Compound & Symmetry & System & observed & Theory & Remark & Result \\
\hline
C4Si3Ta & P3m1, trigonal & nitrogen-on-carbon substitution (site 3 of 4), 1 in every 16 substituted & - & TPSS & doubtful: the average over energy may be far from the value at the Fermi level itself, and can even change the other way & DOS within ~0.4 eV of E_F 0.325 states/eV per atom \\
Sc2SeTe & R3m, rhombohedral & - & - & r²SCAN & - & DOS within ~0.4 eV of E_F 0.440 states/eV per atom \\
Mo2ReS8Sn & Imm2, orthorhombic & tungsten-on-molybdenum substitution, 1 in every 4 substituted & - & HSE & - & DOS within ~0.4 eV of E_F 0.056 states/eV per atom \\
BiInTi6 & Amm2, orthorhombic & neutral vacant titanium site (site 4 of 4), 32 atoms per supercell & - & GGA-PBEsol & doubtful: the average over energy may be far from the value at the Fermi level itself, and can even change the other way & DOS within ~0.4 eV of E_F 1.271 states/eV per atom \\
LaIrAl3 & I4mm & - & - & GGA-PBEsol & - & DOS within ~0.4 eV of E_F 0.613 states/eV per atom \\
CuO2Sr & Cmcm, orthorhombic & cobalt-on-copper substitution, 1 in every 8 substituted & - & HSE & doubtful & DOS within ~0.4 eV of E_F 0.053 states/eV per atom; spin polarization near E_F -2.07 %; net magnetic moment of the simulation cell (spin only) 2 μB \\
AlGePt4Sc2 & Amm2, orthorhombic & - & - & r2SCAN+rVV10 & - & DOS within ~0.4 eV of E_F 0.285 states/eV per atom \\
Ta2PdSe6 & C2/m & Hf substituting for Ta, 1 in 6 & - & revTPSS & - & DOS within ~0.4 eV of E_F 0.239 states/eV per atom \\
perovskite F3FeK & - & - & ordered moment = 4.42 μB (for Fe) & WC & - & DOS within ~0.4 eV of E_F 0.658 states/eV per atom; spin polarization near E_F -100 %; largest local spin magnetic moment μ_spin 3.639 μB \\
TiO & P-62m & In substituting for Ti (6-fold site), 1 in 18 & - & HSE & - & DOS within ~0.4 eV of E_F 0.105 states/eV per atom \\
Ga5LaRh & P4/mmm, tetragonal & neutral boron in an interstitial position, 28 atoms per supercell & - & v2-sregTM & - & DOS within ~0.4 eV of E_F 0.361 states/eV per atom \\
Ag4CaLaMg2 & R-3m, rhombohedral & neutral vacant silver site (14-fold site), 32 atoms per supercell & - & HSE & - & DOS within ~0.4 eV of E_F 0.495 states/eV per atom \\